Cs2IrClBr5 (I4mm), Fe substituting for Ir, 1 in 4 by DFT-r2SCAN => length of lattice vector a 7.579 Å, unit cell dimension c 10.68 Å, ⟨d⟩ from the doped site to its 6 NNs 2.521 Å, change in cell volume per atom 0.606 %
Zr2SSe3 (P-1) by rev-vdW-DF2 => length of lattice vector a 6.658 Å, b 7.480 Å, unit cell dimension c 7.481 Å, ρ 4.928 g/cm³, average nearest-neighbor distance 2.621 Å, Zr–neighbour distance averaged over the 6 closest atoms 2.664 Å
Ba3VO6 (Cmc21), Cs substituting for Ba (7-fold site), 8.33% Cs by DFT-r2SCAN => length of lattice vector a 10.51 Å, b 13.37 Å, unit cell dimension c 5.741 Å, ⟨d⟩ from the doped site to its 7 NNs 3.075 Å, change in cell volume per atom 2.074 %
VMoO5 (P4/n), Sb substituting for V, 1 in 4 by r²SCAN+rVV10 => length of lattice vector a 6.724 Å, change in cell volume per atom 6.847 %
monoclinic Zr₂Ta₂WC₅ (Cm), Hf-for-Zr substitution (site 2 of 2), 1 out of 6 by DFT-r2SCAN => length of lattice vector a 5.544 Å, b 3.202 Å, unit cell dimension c 13.19 Å, ⟨d⟩ from the doped site to its 6 NNs 2.306 Å, change in cell volume per atom -0.289 %
tetragonal ZrNi₂Al₅ (I4/mmm) by DFT-r2SCAN => length of lattice vector a 3.998 Å, unit cell dimension c 14.48 Å, ρ 4.930 g/cm³, average nearest-neighbor distance 2.503 Å, shortest nearest-neighbor distance 2.395 Å; vs measured: a = 4.01 Å (tetragonal)
Ba5Al6 (P-6m2), Ca substituting for Ba (16-fold site), 1 in 15 by DFT-r2SCAN => length of lattice vector a 6.069 Å, unit cell dimension c 11.17 Å, ⟨d⟩ from the doped site to its 16 NNs 3.929 Å, change in cell volume per atom -1.055 %
L21 DyAu₂In by DFT-PBEsol => length of lattice vector a 6.897 Å; vs measured: a = 6.885 Å (diffraction)
chalcopyrite CuGaS₂, C-for-Ga substitution, x_C = 10% by DFT-r2SCAN => length of lattice vector a 5.281 Å, unit cell dimension c 10.42 Å, change in cell volume per atom -2.224 %
triclinic Bi₄V₂O₁₁ (P1̄), Ge-for-Bi substitution (site 1 of 2), 1 out of 8 by DFT-HSE06 => length of lattice vector a 5.702 Å, b 5.924 Å, unit cell dimension c 8.315 Å, ⟨d⟩ from the doped site to its 7 NNs 2.263 Å, change in cell volume per atom 2.135 %
triclinic Ca₈PtIn₂ (P1̄), Ga-for-In substitution, 1 out of 6 by DFT-r2SCAN => length of lattice vector a 5.387 Å, b 7.199 Å, unit cell dimension c 9.726 Å, ⟨d⟩ from the doped site to its 9 NNs 3.297 Å, change in cell volume per atom -0.873 %
trigonal Sn₃Ge₂S₂Se₈ (P3̄m1), P-for-S substitution, 1 out of 6 by rVV10 => length of lattice vector a 3.884 Å, unit cell dimension c 28.13 Å, ⟨d⟩ from the doped site to its 3 NNs 2.666 Å, change in cell volume per atom -1.114 %
CsCl-type CsAu (Pm3̄m), Zn-for-Au substitution, 1 out of 16 by DFT-r2SCAN => length of lattice vector a 4.293 Å, ⟨d⟩ from the doped site to its 8 NNs 3.848 Å, change in cell volume per atom 1.007 %
cubic HfV₂O₇ (Pa3̄), Sc-for-Hf substitution, 1 out of 4 by DFT-r2SCAN => length of lattice vector a 8.882 Å, ⟨d⟩ from the doped site to its 6 NNs 2.085 Å, change in cell volume per atom 0.305 %
delafossite CuInO₂ (R3̄m), S-for-O substitution, 1 out of 14 by DFT-r2SCAN => length of lattice vector a 3.341 Å, unit cell dimension c 17.59 Å, mean separation between the doped site and its nearest neighbour (NN) 2.015 Å, change in cell volume per atom 3.707 %
orthorhombic ZrPd₂Cu (Pmmn) by DFT-r2SCAN => length of lattice vector a 4.590 Å, b 5.570 Å, unit cell dimension c 4.862 Å
hexagonal Sc₆CrTe₂ (P6̄2m), S-for-Te substitution, 1 out of 6 by DFT-r2SCAN => length of lattice vector a 7.579 Å, unit cell dimension c 3.919 Å, ⟨d⟩ from the doped site to its 9 NNs 2.951 Å, change in cell volume per atom -2.491 %
D022 NbAl3 (I4/mmm), Pt substituting for Nb, 1 in 9 by DFT-r2SCAN => length of lattice vector a 3.849 Å, unit cell dimension c 8.461 Å, ⟨d⟩ from the doped site to its 12 NNs 2.801 Å, change in cell volume per atom -0.280 %
tetragonal Al₇PSb₆ (I4̄m2), Zn-for-Al substitution (site 1 of 4), 1 out of 14 by DFT-r2SCAN => length of lattice vector a 4.267 Å, unit cell dimension c 42.92 Å, ⟨d⟩ from the doped site to its 4 NNs 2.636 Å, change in cell volume per atom -0.405 %
rhombohedral LiN₃ (R3̄m) by DFT-r2SCAN => length of lattice vector a 3.235 Å, unit cell dimension c 14.30 Å
pyrite-type GeN₂ (Pa3̄), F-for-N substitution, x_F = 3.12% by DFT-HSE06 => length of lattice vector a 4.673 Å, mean separation between the doped site and its nearest neighbour (NN) 2.041 Å, change in cell volume per atom 1.002 %
tetragonal Mg₃Pt₁₂Ge (P4/mmm), Cd-for-Mg substitution (site 1 of 2), 1 out of 6 by DFT-r2SCAN => length of lattice vector a 3.938 Å, unit cell dimension c 15.75 Å, ⟨d⟩ from the doped site to its 12 NNs 2.808 Å, change in cell volume per atom 0.785 %
tetragonal WPtAl (I4̄m2), Cd-for-Al substitution (next to 6 Pt and 6 W), 1 out of 8 by DFT-r2SCAN => length of lattice vector a 4.107 Å, unit cell dimension c 21.91 Å, ⟨d⟩ from the doped site to its 12 NNs 2.859 Å, change in cell volume per atom 1.016 %
hexagonal Zr₆FeAl₂ (P6̄2m) by DFT-PBEsol => length of lattice vector a 7.861 Å, unit cell dimension c 3.277 Å; vs measured: a = 7.921, c = 3.36 Å (diffraction)